Simulation summary

| Formula | Space group | System | Theory | Cell volume per atom [Å³ per atom] | measured |
|---|---|---|---|---|---|
| In2PN | P-4m2, #115 | - | DFT (PBEsol) | 19.9 | - |
| rutile-type IrO2 | - | - | vdW-DF-C09 | 10.6 | volume = 10.68 Å³/atom (diffraction) |
| δ-HfN | - | at 3 GPa | DFT (PBE) | 11.7 | HfN (Fm-3m) at ambient pressure: volume = 11.53 Å³/atom (diffraction) |
| half-Heusler ScNiSb | F-43m | - | vdW-DF-cx | 18.6 | - |